DFT results

Task: estimate the r2SCAN+rVV10 result for SnCdAg₂S₄ (I4̄).
Answer: ΔE_f -0.4 eV per atom
In experiments on SnCdAg2S4 (phase not stated), the formation enthalpy is -383.3 kJ/mol (298 K).

Q: What does HSE06+D3 give for 6H-SiC?
A: The calculated band gap is 2.9 eV.
As measured, it has a band gap of 3.0 eV (6H, UV-Vis-NIR transmission).

Task: estimate the r2SCAN+rVV10 result for LiV2Te3 (P6322).
Answer: ΔE_f -0.7 eV per atom

Q: What does r2SCAN give for In₄Pt₂Zr₅ (Pnnm)?
A: The elastic shear modulus is 53 GPa and the Young's modulus is 139 GPa.

Q: What does r2SCAN+rVV10 give for the (0001) surface of AsS3 (R-3c)?
A: The ionization energy is 5.8 eV.

Q: What does the study of adsorption in HSE06+D4 (starting from r2SCAN's structures) give for the Nb₃CsO₈(001) surface (P2₁/m) (slab: large)?
A: The ΔE_ads(OH) at the HSE06-D4 level is 2.41 eV.

Q: What does HSEsol give for VGaO₄ (Cmcm)?
A: The calculated band gap is 5.0 eV.

Q: What does r2SCAN give for Mn₂As₂O₇ (C2)?
A: The overpotential for water oxidation to O₂ is 0.57 V, the ΔG_O* − ΔG_OH* is 1.80 eV, the ΔG_OH* is 0.45 eV and the unsigned offset of the step free energy ΔG(OH → O) from 1.6 eV is 0.20 eV.

Q: What does r2SCAN give for GaHfV2N2 (P63/mmc)?
A: The maximum local magnetic moment is 1.34 μ_B, the μ_0M_s is 0.00 T, the unsigned degree of spin polarisation at E_F is 0.00 % and the energy gain of the FM state over the most stable alternative spin configuration is -116.6 meV per magnetic atom.

Q: What does r2SCAN give for the ErRbS₂(101̄7) surface (R3̄m)?
A: The E_surf is 0.5 J m-2.

Q: What does r2SCAN give for YCa₂LiO₄ (I4₁/amd)?
A: The net magnetic moment μ is 0.0 μB per atom.

Task: estimate the r2SCAN result for Cu₃S₂ (R3̄m).
Answer: volume 16 Å^3/atom

Task: estimate the r2SCAN result for Al₃Mn₂ (P4₁32).
Answer: maximum local magnetic moment 2.67 μ_B, μ_0M_s 0.00 T, unsigned degree of spin polarisation at E_F 0.00 % and energy gain of the FM state over the most stable alternative spin configuration -131 meV per magnetic atom

Task: estimate the HSEsol result for La3BiO6 (R-3).
Answer: volume 18 Å^3/atom

Q: What does r2SCAN give for VLa₃O₇ (P6₃)?
A: The ρ_calc is 5.85 g/cm^3, the E_compound − E_competing phases is 18 meV atom⁻¹ and the cohesive energy is 6.75 eV per atom.

Q: What does r2SCAN+rVV10 give for GaTlO₂ (I4̄2d)?
A: The net magnetic moment μ is 0.0 μB per atom.

Task: estimate the HSE06 result for ThBaS₃ (Pnma).
Answer: calculated band gap 2.4 eV

Task: estimate the r2SCAN result for the Sn₈TlLi₆Br₂₄(010) surface (C2).
Answer: E_surf 0.1 J m-2

Task: estimate the LDA result for the IrCa₂N(150) surface (Cmcm).
Answer: E_surf 0.4 J m-2

Task: estimate the r2SCAN result for Cu₂₃Y₆ (Fm3̄m).
Answer: ρ_calc 7.55 g/cm^3, E_compound − E_competing phases 25 meV atom⁻¹, cohesive energy 4.12 eV per atom and electronic density of states at the Fermi level N(E_F) 0.56 per eV per atom

Task: estimate the r2SCAN result for LiTaB3 (R-3m).
Answer: ΔE_f -0.6 eV per atom

Q: What does r2SCAN give for V₇BeAg₈F₄₈ (C2/m)?
A: The volume is 14 Å^3/atom.

Q: What does r2SCAN give for the (12-32) surface of Zr2CrAl3 (R-3m)?
A: The E_surf is 1.9 J m-2.

Task: estimate the r2SCAN result for MoOs3Al2 (P-3m1).
Answer: root mean square Fermi velocity 3.37 10⁵ m/s, ω_p,a 1.91 eV, plasma frequency along the b axis 1.91 eV and c-axis plasma energy ħω_p 1.89 eV